Q: What does DD-RSH-CAM give for Be3CdSeTe3 (R3m) (at the lattice parameters of Be3ZnSeTe3)?
A: The computed band gap is 1.98 eV.

Experiment gives BeTe (zinc blende, F-43m) a band gap of 2.8 eV (300 K, indirect, optical reflection).
Task: estimate the N12-SX result for wurtzite BeTe.
Answer: computed band gap 2.92 eV

Q: What does HSE06 give for Mg5S2Te3 (I-4m2) ([110], [001] shear strain component = +3.6%)?
A: The computed band gap is 3.08 eV.

Q: What does HSE06 give for Cu2ZnGeTe4 (I-42m)?
A: The computed band gap is 0.49 eV.

When Al0.5In0.5N (alloy, wurtzite, P63mc) is measured, the optical gap is 2.56 eV (film, sputtered on sapphire, degenerate n-type 10^20-10^21 cm-3, Burstein-Moss shifted).
Q: What does r²SCAN0 give for InAlN2 (P3m1)?
A: The computed band gap is 3.10 eV.

Q: What does HSE06+D3 give for GeBr4 (I-42m) (at the lattice parameters of SiBr4)?
A: The computed band gap is 4.42 eV.

Q: What does optB86b-vdW give for SnSi3 (Cm)?
A: The computed band gap is 0.35 eV.

Task: estimate the B1WC result for In3AlAs4 (P-4m2).
Answer: computed band gap 0.93 eV

Experimentally, SrGa2Te4 (I4/mcm) has a band gap of 0.93 eV (powder, 295 K, diffuse reflectance).
Task: estimate the PBEsol result for SrGa2Te4 (Cccm).
Answer: computed band gap 0.21 eV

Q: What does PBEsol+SOC give for L11 CuNi (R-3m)?
A: The computed band gap is 0.00 eV.

Q: What does WC give for RbIF2 (P63/mmc)?
A: The computed band gap is 2.13 eV.

Task: estimate the r2SCAN result for TaPd (Pmma).
Answer: computed band gap 0.00 eV

Q: What does rev-vdW-DF2 give for YRhF6 (R-3) (remark: doubtful: it relaxed to a cell whose proportions differ from the given one's by over 8%)?
A: The computed band gap is 1.90 eV.

Q: What does SOGGA give for Tl2ZrF6 (P-3m1) (P = 7.5 GPa)?
A: The computed band gap is 4.28 eV.

Q: What does HSE06 give for CsRb5OTe2 (Cm)?
A: The computed band gap is 2.47 eV.

Task: estimate the HSE06 result for In3SbSe2 (I4/mmm) (uniaxial strain ε = +0.8% along [110]).
Answer: computed band gap 0.00 eV

Task: estimate the HSE06 result for LaMnFeSi2 (I-4m2).
Answer: computed band gap 0.00 eV

Task: estimate the HSE06 result for CaCu2Si (R-3m).
Answer: computed band gap 0.00 eV

Q: What does r²SCAN+D4 give for Fr5HBr4 (I4/m)?
A: The computed band gap is 3.03 eV.

Q: What does LDA give for Ru2CuAl3 (P2/m)?
A: The computed band gap is 0.00 eV.

Q: What does rev-vdW-DF2 give for Au2CdGeSeSTe2 (Cm)?
A: The computed band gap is 0.00 eV.

As measured, unstrained Au (Fm-3m) has a band gap of 0 eV (a metal, no gap).
Q: What does OFR2 give for hcp Au (P63/mmc) (+0.5% uniaxial strain along [11-20])?
A: The computed band gap is 0.00 eV.

Task: estimate the GAM result for antiperovskite Ca3SnO (Pm-3m) (-3% uniaxial strain along [111]).
Answer: computed band gap 0.00 eV

Experimentally, unstrained Ir (Fm-3m) has a band gap of 0 eV (a metal, no gap).
Q: What does vdW-DF2 give for fcc Ir (biaxial ε∥ = -0.8%, (111) plane)?
A: The computed band gap is 0.00 eV.